{"formula": "Ti5FeRh4", "sg": "P4/mmm", "xc": "DFT (r2SCAN)", "mean atomic volume [Å3/atom]": 14.5}
{"formula": "Ni3AsSe", "sg": "Pmc21", "xc": "DFT (r2SCAN)", "small-sphere absorption in water over the 400–700 nm range [μm²/μm³]": 20, "small-sphere absorption in water over the 700–1350 nm range [μm²/μm³]": 5.4}
{"formula": "NpPuS3", "sg": "Pnma", "xc": "DFT (r2SCAN)", "size of the spin moment per neptunium atom with spin-orbit interaction included [μ_B]": 3.44, "size of the spin moment per plutonium atom with spin-orbit interaction included [μ_B]": 4.61, "total spin magnetization with SOC [μB per formula unit]": 8.72}
{"formula": "CuIn3As2Se2", "sg": "P-4m2", "xc": "r²SCAN+rVV10", "reflectivity at 450 nm [%]": 32, "reflectivity at 550 nm [%]": 33, "reflectivity at 633 nm [%]": 31, "reflectivity at 650 nm [%]": 31}
{"formula": "Sc6CO2N2", "sg": "C2/m", "xc": "DFT (r2SCAN)", "bare conduction-electron plasma energy E_p [eV]": 3.41, "minimum principal-axis bare plasma energy ħω_p,min [eV]": 2.85, "lowest plasmon energy ħω_pl [eV]": 13.13, "absorptance averaged over the solar spectrum in the opaque limit [%]": 60, "daylight transmission at 10 nm thickness [%]": 57, "hyperbolic bandwidth [eV]": 0.00}
{"formula": "calcium indate (CaIn2O4)", "sg": "Fd-3m", "experimental value": "CaIn2O4 (orthorhombic, Pnma): band gap = 3.88 eV (powder, diffuse reflectance)", "xc": "GW (G0W0 from r²SCAN)", "calculated smallest direct band-gap energy E_g,dir [eV]": 4.04, "spectral weight of the quasiparticle peak at the VBM": 0.77, "Z(CBM)": 0.84, "calculated SOC-corrected band gap [eV]": 4.04, "calculated E_g^dir (with SOC) [eV]": 4.04}
{"formula": "BaLa8CoSi6O26", "sg": "P1", "xc": "r²SCAN+U", "size of the Co NMR quadrupolar coupling C_Q [MHz]": 64.5, "maximum cobalt nuclear quadrupole resonance (NQR) frequency [MHz]": 13.4}
{"formula": "Eu2GeI6", "sg": "P-31m", "xc": "r²SCAN+rVV10", "electron effective mass for density of states calculations [m₀]": 4.6, "conduction band effective density of states N_c at 300 K [per cm³]": 2.4e+20, "energy of the next same-spin conduction band above the lowest conduction band [eV]": 0.00, "energy distance to the bottom of the conduction band of opposite spin [eV]": 0.02, "valence band DOS mass [m₀]": 25, "VB effective density of states at 300 K [per cm³]": 3.1e+21}
{"formula": "CaLaRh2Ga4", "sg": "Amm2", "xc": "DFT (r2SCAN)", "hyperbolic bandwidth [eV]": 0.00, "average interband ε₂ between 800 and 2500 nm": 36}
{"formula": "Sc4Pd2CuZn", "sg": "R-3m", "xc": "DFT (r2SCAN)", "zz component of the Cu electric-field-gradient tensor in its principal axis system [×10²¹ V/m²]": 0.33, "asymmetry parameter η of the Cu EFG tensor": 0.00, "size of the Cu NMR quadrupolar coupling C_Q [MHz]": 1.73, "maximum copper nuclear quadrupole resonance (NQR) frequency [MHz]": 0.866, "zz component of the Zn electric-field-gradient tensor in its principal axis system [×10²¹ V/m²]": -0.62, "asymmetry parameter η of the Zn EFG tensor": 0.00}
{"formula": "Sr2CaGa", "sg": "P4/mmm", "xc": "DFT (r2SCAN)", "N(E_F) [per eV per atom]": 0.76}
{"formula": "Cs2Fe2P3O8F7", "sg": "Aea2", "xc": "r²SCAN+U", "nearest-neighbour P–O distance [angstrom]": 1.48, "nearest-neighbour P–F distance [angstrom]": 1.55, "nearest-neighbour Fe–F distance [angstrom]": 1.87, "nearest-neighbour Cs–F distance [angstrom]": 3.07}
{"formula": "Na3LiNp2S6", "sg": "C2/m", "xc": "DFT (r2SCAN)", "size of the spin moment per neptunium atom with spin-orbit interaction included [μ_B]": 2.77}
{"formula": "Ca2Nb3O8", "sg": "C2/m", "xc": "DFT (r2SCAN)", "calculated smallest direct band-gap energy E_g,dir [eV]": 0.47}
{"formula": "C2H8N10O4", "sg": "P21/c", "xc": "r²SCAN+rVV10", "average Bader charge of C [e]": 1.05, "average Bader charge of H [e]": 0.55, "average Bader charge of O [e]": -0.73, "average Bader charge of N [e]": -0.36}
{"formula": "Rb3UF7", "sg": "Cm", "xc": "r²SCAN+U", "energy above the convex hull [meV/atom]": 16, "volumetric mass density [g/cc]": 4.38}
{"formula": "SmAg2Si2", "sg": "I4/mmm", "xc": "DFT (r2SCAN)", "small-sphere absorption in water over the 400–700 nm range [μm²/μm³]": 16, "small-sphere absorption in water over the 700–1350 nm range [μm²/μm³]": 6.6}
{"formula": "FeBeSi", "sg": "Fdd2", "xc": "r²SCAN + spin-orbit coupling", "spin splitting of the valence band [meV]": 8, "VB spin-splitting coefficient α [eV Å]": 0.11, "energy separation of the spin-split conduction bands [meV]": 10}
{"formula": "La6FeGe2S14", "sg": "P3", "xc": "DFT (r2SCAN)", "VB effective density of states at 300 K [per cm³]": 2.4e+20, "splitting between the top valence band and the next same-spin band [eV]": 0.99, "separation of the valence-band edges of the two spin channels [eV]": 0.67}
{"formula": "RbNdSe2", "sg": "R-3m", "xc": "r²SCAN+rVV10", "hole effective mass in the ab plane [m₀]": 0.54, "hole effective mass along the c axis [m₀]": 3.0}
{"formula": "CsRu(SO4)2", "sg": "R-3", "xc": "DFT (r2SCAN)", "magnetic moment per atom [μB per atom]": 0.00}
{"formula": "La2PdPtSn4", "sg": "Pm", "xc": "DFT (r2SCAN)", "ε_2 at 3 eV excluding the intraband (Drude) term": 15, "ε_2 at 5 eV excluding the intraband (Drude) term": 8.3}
{"formula": "ZrRh2In2", "sg": "P-3m1", "xc": "DFT (r2SCAN)", "ε_2 at 3 eV excluding the intraband (Drude) term": 13, "ε_2 at 5 eV excluding the intraband (Drude) term": 9.8}
{"formula": "Cs2Tl2TeSe2", "sg": "C2/m", "xc": "r²SCAN+rVV10", "energy above the convex hull [meV/atom]": 65, "energy of cohesion [eV per atom]": 2.82, "volumetric mass density [g/cc]": 5.54, "E_form (SOC) [eV per atom]": -0.779}